DFT results

Formula & Symmetry & Case & Functional & Remark & Result & experimental value \\
\hline
tetragonal SrRuO$_{3}$ & I4/mcm & ε_[110] = +3%, uniaxial & DFT-LDA & - & calculated energy gap 0.0 eV & unstrained SrRuO3 (Pnma): band gap 0 eV (a metal, no gap) \\
TiCoCuAl & P4mm & - & DFT (PBEsol) & - & lattice constant a 2.809 Å; c lattice constant 6.434 Å; crystallographic density D$_{x}$ 6.452 g/cm3; ⟨d$_{NN}$⟩ 2.498 Å; min. Co–1NN distance 2.475 Å; d$_{max}$ from Co to its first coordination shell 2.512 Å & - \\
rutile GeO$_{2}$ & P4$_{2}$/mnm & - & PBE+D3(BJ)-ATM & - & hole effective mass (harmonic mean over directions) 1.355 mₑ & - \\
PtNi$_{3}$GeSi$_{3}$ & Pm & - & MACE-MPA-0 (machine-learned potential) & - & V/N 13 Å³/atom & - \\
In$_{3}$PAs$_{2}$ & Pmm2 & +2% equibiaxial strain in (001) & DFT (r2SCAN) & without LO-TO splitting & highest optical phonon frequency at Γ 315 cm⁻¹ & - \\
GaAlAsSb & P3m1 & +1% biaxial strain in the (0001) plane & PBE+D4 & - & calculated direct band gap 0.221 eV & - \\
CdCl2-type CoCl$_{2}$ & - & ε_[11$\bar{2}$0] = -0.8%, uniaxial & r²SCAN+rVV10 & - & maximum atom-resolved spin moment 2.615 μ_B & unstrained CoCl2 (rhombohedral, R-3m): ordered moment 3.1 μB (for Co, neutron diffraction) \\
Ba$_{2}$ZrTiO$_{6}$ & Fm$\bar{3}$m & -1.6% equibiaxial strain in (110) & DFT (PBEsol) & - & V/N 13 Å³/atom & - \\
Sc$_{2}$AlN$_{3}$ & Imm2 & - & DFT (PBEsol) & - & transverse elastic wave velocity in the polycrystal 3.955 km s⁻¹; Debye temperature from elastic constants 564.2 K & - \\
Cu$_{6}$InSn & P4/mmm & -0.5% equibiaxial strain in (001) & PET-OMAD-S (machine-learned potential) & - & energy relative to the unstrained structure 0.234 meV per atom; mean in-plane stress σ$_{∥}$ (positive = tensile) -0.557 GPa & - \\
Sn$_{3}$S$_{4}$Se$_{2}$ & - & nanosheet & DFT (PBEsol) & - & calculated direct band gap 0.999 eV & - \\
tetragonal rutile SnO$_{2}$ & - & - & GW (G0W0 from PBE) & - & calculated energy gap 2.7 eV & band gap 3.6 eV (n-type) \\
GeSi$_{2}$ & C2/m & -1.5% equibiaxial strain in (001) & DFT (PBEsol) & without LO-TO splitting & highest optical phonon frequency at Γ 513 cm⁻¹ & - \\
Sn$_{2}$Ge$_{2}$Se$_{5}$S$_{3}$ & - & nanosheet, -2.4% equibiaxial in-plane strain & DFT (PBE) & doubtful: the gap is so narrow that the bands may be inverted & hole effective mass (harmonic mean over directions) 0.336 mₑ & - \\
theta-TaN & - & -1.5% equibiaxial strain in (0001) & DFT (PBE) & - & V/N 11 Å³/atom & unstrained TaN (P-6m2): volume 10.78 Å³/atom (diffraction) \\
Ta3W2Al5 & P4/mmm & - & revTPSS & doubtful: it includes the strain energy of another functional's geometry & formation energy -0.1 eV atom⁻¹ & - \\
HfSi$_{5}$Ge$_{6}$ & Cm & - & DFT (r2SCAN) & doubtful: it includes the strain energy of another functional's geometry & formation energy 0.2 eV atom⁻¹ & - \\
ReO3 & P6322 & -1.5% biaxial strain in the (0001) plane & DFT (PBEsol) & - & V/N 11 Å³/atom & unstrained ReO3 (Pm-3m): volume 13.02 Å³/atom (diffraction) \\
NaTi2CAs & P4mm & on the lattice of NaTi2CP & DFT (PBE) & - & calculated energy gap 0.0 eV & - \\
SnGe9Si6 & P3m1 & +1% uniaxial strain along [0001] & PET-MAD-S 1.6 (machine-learned potential) & - & V/N 23 Å³/atom & - \\
4H-SiC & P6$_{3}$mc & - & DFT (PBEsol) & doubtful: it includes the strain energy of another functional's geometry & formation energy -0.3 eV atom⁻¹ & formation enthalpy -0.345 eV/atom (4H) \\
Co$_{2}$NiMn & I4/mmm & constrained to the Co$_{2}$NiAl lattice & revPBE & - & DOS within ~0.2 eV of E$_{F}$ 1.420 states/eV per atom; average electron speed at the Fermi level 2.044 10⁵ m/s; electron spin polarization in an energy window around E$_{F}$ -35.99 %; maximum atom-resolved spin moment 2.959 μ_B & - \\
Nb$_{3}$WO$_{8}$ & Immm & ε_[010] = -0.5%, uniaxial & DFT (PBEsol) & - & lattice constant a 5.674 Å; lattice parameter b 6.932 Å; c lattice constant 6.987 Å; crystallographic density D$_{x}$ 7.136 g/cm3; ⟨d$_{NN}$⟩ 1.995 Å; min. Nb–1NN distance 1.988 Å & - \\
ScAl$_{3}$N$_{4}$ & Pm & - & DFT (PBE) & - & electron effective mass 0.32 mₑ & - \\
TiOHCl & Pmm2 & +1.6% biaxial strain in the (001) plane, other dimensions held & DFT-LDA & - & net magnetization 0.1 Bohr magnetons per atom & - \\
Ti$_{2}$Ta$_{2}$Ru$_{5}$Al & Amm2 & ε_[001] = +1%, uniaxial & DFT (r2SCAN) & - & d$_{max}$ from Ru to its first coordination shell 3.126 Å; mean transverse strain ε$_{trans}$ -0.292 % & - \\
Mn$_{6}$Sn$_{4}$C & P6$_{3}$/mmc & - & DFT (PBE) & - & maximum atom-resolved spin moment 2.100 μ_B & - \\
AgInPt$_{3}$O$_{8}$ & R3m & - & DFT (PBEsol) & doubtful & hole effective mass (harmonic mean over directions) 2.994 mₑ & - \\
NbWSi$_{4}$ & Amm2 & +2.4% equibiaxial strain in (010) & DFT (PBEsol) & - & V/N 14 Å³/atom & - \\
β-Si$_{3}$N$_{4}$ & - & (0001) plane strained biaxially by +2.4%, remaining dimensions unchanged & DFT (PBEsol) & without LO-TO splitting & highest optical phonon frequency at Γ 985 cm⁻¹ & unstrained Si3N4 (P63/m): highest zone-centre phonon 1047 cm⁻¹ (Raman) \\
Ge$_{3}$Pb$_{5}$O$_{8}$ & Imm2 & - & DFT (PBE) & - & calculated direct band gap 1.084 eV & - \\
MnPtAgGe & F$\bar{4}$3m & constrained to the MnCoAgGe lattice & DFT-LDA & - & net magnetization 0.9 Bohr magnetons per atom & - \\